Computed values

formula	space group	system	functional	volume [Å³ per atom]	measured
AlIn2P2As	I-4m2	-	PET-OMAD-S (machine-learned potential)	24.5	-
ZnSnGe2O7	C2	-	vdW-DF-C09	12.5	-
MgZnSi2N4	Pc	at 20 GPa	DFT-PBEsol	9.6	-
hP12-tungsten diboride	P6_3/mmc	-	DFT-PBEsol	9.1	volume 8.91 Å³/atom (diffraction)
rock-salt PbTe	Fm-3m	-2.4% uniaxial strain along [001]	GFN1-xTB (tight binding)	29.4	unstrained PbTe (Fm-3m): volume 33.61 Å³/atom (298 K, diffraction)
MgAl	Fd-3m	-	DFT-PBEsol	19.1	-
AgBGe	P6_3/mmc	-	DFT-PBEsol	14.7	-
PbHfO3	Pbam	-0.5% uniaxial strain along [010]	DFT-PBE	14.3	unstrained PbHfO3 (Pbam): volume 14.10 Å³/atom (100 K, diffraction)
CoAl7	P2/m	-	DFT-PBEsol	14.8	-
copper monoiodide	P3m1	-1% biaxial strain in the (0001) plane	PBE+D3(BJ)	25.4	unstrained CuI (F-43m): volume 27.74 Å³/atom (diffraction)
W4S5Se3	P3m1	-1% biaxial strain in the (0001) plane	MACE-MPA-0+D3(BJ) (machine-learned potential)	18.4	-
CsAu3Se2	P-3m1	-	MACE-MPA-0 (machine-learned potential)	34.0	volume 29.64 Å³/atom (diffraction)
Li2V6TlO12	P-3	-	PBE+U	10.7	-
gallium mononitride	P6_3/mmc	-	DFT (LDA)	15.3	GaN (P63mc): volume 11.52 Å³/atom (diffraction)
zirconium(IV) silicate	P2	-	SevenNet-l3i5+D3(BJ) (machine-learned potential)	15.6	ZrSiO4 (I41/amd): volume 10.97 Å³/atom (diffraction)
cobaltous sulfide	P6_3/mmc	at 2 GPa	PET-OMat-S (machine-learned potential)	12.4	CoS (P63/mmc) at ambient pressure: volume 12.66 Å³/atom (diffraction)
Ga4TeSe3	P3m1	-1.5% uniaxial strain along [1-100]	PET-OMAD-S+D3(BJ) (machine-learned potential)	23.9	-
MoSSe	P-3m1	-	DFT (LDA)	17.8	-
HfSn3O8	P-42m	-	DFT-r2SCAN	11.3	-
NaLiTaNbO6	R3	-	PET-OMAD-S (machine-learned potential)	11.4	-
Ba2TiSnO6	P4/mmm	-	DFT-PBE	13.9	-
Ni20B6Sn3	Fm-3m	+3% uniaxial strain along [111]	DFT-r2SCAN	10.3	unstrained Ni20B6Sn3 (Fm-3m): volume 10.26 Å³/atom (diffraction)
MgLi2	Fd-3m	+1% biaxial strain in the (001) plane	DFT-r2SCAN	20.3	-
MgNiO2	C2/m	-	PET-OMat-S (machine-learned potential)	9.5	-